We ran PBEsol, harmonic, on the crystal relaxed again in that on cesium hexafluorohafnate (Cs2HfF6) in P-3m1 (remark: without LO-TO splitting) and found that its ω_max(Γ) is 572 cm-1.
When Ca(OH)2 (P-3m1) is measured, the highest zone-centre phonon is 3645 cm⁻¹ (brucite type, powder, infrared spectroscopy). When portlandite calcium hydroxide is calculated with RPBE (remark: without LO-TO splitting), the ω_max(Γ) is 3748 cm-1.
Experimentally, GaP (F-43m) has a highest zone-centre phonon of 364.8 cm⁻¹ (far-infrared ellipsometry). We ran PET-MAD, harmonic, on a structure that the potential relaxed and DFT didn't on zinc-blende gallium phosphide in F-43m (remark: without LO-TO splitting) and found that its ω_max(Γ) is 349 cm-1.
We ran PBEsol on V2GeC in P63/mmc (remark: without LO-TO splitting) and found that its ω_max(Γ) is 700 cm-1.
As measured, InN (F-43m) has a highest zone-centre phonon of 457 cm⁻¹ (film, Raman scattering). When wurtzite InN in P63mc is calculated with PET-MAD, harmonic, on a structure that the potential relaxed and DFT didn't (remark: without LO-TO splitting), the ω_max(Γ) is 572 cm-1.
Experimentally, InP (F-43m) has a highest zone-centre phonon of 302 cm⁻¹ (zinc blende, confocal micro-Raman). When zinc-blende indium phosphide is calculated with LAK (remark: without LO-TO splitting), the ω_max(Γ) is 291 cm-1.
Experimentally, YVO4 (I41/amd) has a highest zone-centre phonon of 891 cm⁻¹ (powder, FT-Raman). We ran RPBE on zircon-type yttrium orthovanadate (remark: without LO-TO splitting) and found that its ω_max(Γ) is 857 cm-1.
We ran r2SCANh on stibnite antimony trisulfide (remark: without LO-TO splitting) and found that its ω_max(Γ) is 357 cm-1.